With PBEsol, we obtain for Tl2TaNbS5O in Pmmm a lattice parameter a of 4.429 angstrom, a lattice constant b of 4.838 angstrom, a lattice parameter c of 9.696 angstrom, a calculated density of 6.864 g/cm3, a mean nearest-neighbor separation of 2.479 angstrom and a shortest O nearest-neighbour distance of 2.215 angstrom.

With PBEsol, we obtain for GeSi<sub>14</sub>C in P3m1 (+1.6% axial strain in the [11-20] direction) a lattice parameter a of 3.749 angstrom, a lattice parameter c of 24.85 angstrom, a calculated density of 2.596 g/cm3, a mean nearest-neighbor separation of 2.267 angstrom, a shortest Si nearest-neighbour distance of 1.926 angstrom and a longest Si bond length in the first coordination shell of 2.397 angstrom.

With PBEsol, we obtain for alpha-PbO<sub>2</sub> in Pbcn (under biaxial strain of +1% in the (100) plane) a lattice parameter a of 5.013 angstrom, a lattice constant b of 5.988 angstrom, a lattice parameter c of 5.535 angstrom, a calculated density of 9.561 g/cm3, a mean nearest-neighbor separation of 2.150 angstrom and a shortest Pb nearest-neighbour distance of 2.150 angstrom. When PbO2 (Pbcn) is measured, a = 4.947, b = 5.951, c = 5.497 Å (diffraction, on the paper's own axes). When unstrained PbO2 (α, columbite, Pbcn) is measured, the density is 9.8 g/cm³ (X-ray density).

With r2SCAN, we obtain for LaYN2 in P4/mmm a lattice parameter a of 3.619 angstrom, a lattice parameter c of 5.113 angstrom, a calculated density of 6.343 g/cm3 and a mean nearest-neighbor separation of 2.556 angstrom.

With r2SCAN, we obtain for ordered Cd<sub>0.5</sub>Zn<sub>0.5</sub>S in R3m (-1.6% axial strain in the [0001] direction) a lattice parameter a of 3.987 angstrom, a lattice parameter c of 19.40 angstrom, a calculated density of 4.513 g/cm3, a mean nearest-neighbor separation of 2.378 angstrom, a shortest Zn nearest-neighbour distance of 2.309 angstrom and a longest Zn bond length in the first coordination shell of 2.397 angstrom.

Calculations on TaNbC2 in P-6m2 with PBEsol yield a lattice parameter a of 3.680 angstrom, a lattice parameter c of 4.389 angstrom, a calculated density of 9.612 g/cm3 and a mean nearest-neighbor separation of 2.124 angstrom.

With PBE, we obtain for W<sub>2</sub>MoGeSi<sub>5</sub> in Cm a lattice parameter a of 12.14 angstrom, a lattice constant b of 4.592 angstrom, a lattice parameter c of 4.581 angstrom, a calculated density of 8.956 g/cm3, a mean nearest-neighbor separation of 2.610 angstrom and a β (conventional cell) of 100.8 °.

Calculations on Al2TaNbO8 in Cm (-0.75% biaxial strain in the (001) plane) with PBE yield a lattice parameter a of 12.17 angstrom, a lattice constant b of 3.773 angstrom, a lattice parameter c of 6.550 angstrom, a calculated density of 5.283 g/cm3, a mean nearest-neighbor separation of 1.868 angstrom and a shortest Al nearest-neighbour distance of 1.838 angstrom.

With PBEsol, we obtain for AgIn<sub>5</sub>S<sub>8</sub> in F-43m a lattice parameter a of 10.80 angstrom, a calculated density of 4.941 g/cm3, a mean nearest-neighbor separation of 2.510 angstrom, a shortest S nearest-neighbour distance of 2.462 angstrom and a longest S bond length in the first coordination shell of 2.674 angstrom. Measurements on AgIn5S8 (spinel, Fd-3m) find a density of 4.85 g/cm³ (directly measured, not X-ray).

Calculations on ordered Ga<sub>0.125</sub>Al<sub>0.875</sub> in Cmmm (-2% axial strain in the [010] direction) with PBEsol (remark: doubtful: the k-mesh, or the interpolation on it, may be too coarse) yield a lattice parameter a of 8.177 angstrom, a lattice parameter c of 2.855 angstrom, a mean nearest-neighbor separation of 2.776 angstrom, a shortest Al nearest-neighbour distance of 2.772 angstrom, a longest Al bond length in the first coordination shell of 2.878 angstrom and a mean ε<sub>trans</sub> of 0.641 %.

With PBEsol, we obtain for ordered In<sub>0.5</sub>Al<sub>1.5</sub>O<sub>3</sub> in Cm a lattice parameter a of 11.05 angstrom, a lattice constant b of 2.970 angstrom, a lattice parameter c of 6.338 angstrom, a calculated density of 4.837 g/cm3, a mean nearest-neighbor separation of 1.870 angstrom and a β (conventional cell) of 105.6 °.

With r2SCAN, we obtain for Cu2O in Pn-3m a lattice parameter a of 4.258 angstrom, a calculated density of 6.157 g/cm3, a mean nearest-neighbor separation of 1.844 angstrom, a shortest Cu nearest-neighbour distance of 1.844 angstrom and a longest Cu bond length in the first coordination shell of 1.844 angstrom. In the lab, it shows a = 4.27 Å and a density of 6 g/cm³ (293 to 298 K).

Calculations on W2MoS6 in Cm (-1.2% biaxial strain in the (001) plane) with PBE+D3(BJ) yield a lattice parameter a of 12.03 angstrom, a lattice constant b of 3.118 angstrom, a lattice parameter c of 9.432 angstrom, a calculated density of 7.142 g/cm3, a mean nearest-neighbor separation of 2.397 angstrom and a shortest W nearest-neighbour distance of 2.396 angstrom.

With LDA, we obtain for RuCu3Al8 in C222 (+2% biaxial strain in the (010) plane) a lattice parameter a of 4.973 angstrom, a lattice constant b of 8.215 angstrom, a lattice parameter c of 8.649 angstrom, a calculated density of 4.771 g/cm3, a mean nearest-neighbor separation of 2.518 angstrom and a shortest Ru nearest-neighbour distance of 2.486 angstrom.

With PBEsol, we obtain for HfVO<sub>4</sub> in Pc (under biaxial strain of +1% in the (001) plane) a lattice parameter a of 4.938 angstrom, a lattice constant b of 4.900 angstrom, a lattice parameter c of 5.249 angstrom, a calculated density of 7.725 g/cm3, a mean nearest-neighbor separation of 1.904 angstrom and a shortest V nearest-neighbour distance of 1.820 angstrom.

Calculations on ordered Ti<sub>0.75</sub>Zr<sub>0.25</sub>Si in Pmmm (under biaxial strain of -0.8% in the (010) plane) with PBEsol yield a lattice parameter a of 3.657 angstrom, a lattice constant b of 4.302 angstrom, a lattice parameter c of 7.580 angstrom, a calculated density of 4.834 g/cm3, a mean nearest-neighbor separation of 2.610 angstrom and a shortest Si nearest-neighbour distance of 2.575 angstrom.